Simulation summary

formula  symmetry  system  method  remark  result  expt.
rhombohedral BaTiO3  R3m  -1.5% biaxial strain in the (0001) plane  PBE  -  energy difference ΔE with respect to the unstrained lattice 5.537 meV/atom; average in-plane stress (tensile positive) -4.477 GPa  -
Al5CuNi3Ru  P4mm, No. 99  +2.4% shear strain between [100] and [001]  r2SCAN  -  mean nearest-neighbor separation 2.490 angstrom; shortest bond length from Al to its first coordination sphere 2.467 angstrom; longest Al–X distance (X = first-shell neighbor) 3.021 angstrom  -
ordered Sn0.5Ge0.25Si0.25O2  Imm2, No. 44  -  PBE  -  longest Si–X distance (X = first-shell neighbor) 1.984 angstrom  -
SiO2  Cc  -4.5% uniaxial strain along [100]  PBEsol  doubtful  lattice constant b 8.832 angstrom  SiO2 (Cc): a = 18.49, b = 4.991 Å (single crystal, single-crystal X-ray diffraction, on the paper's own axes)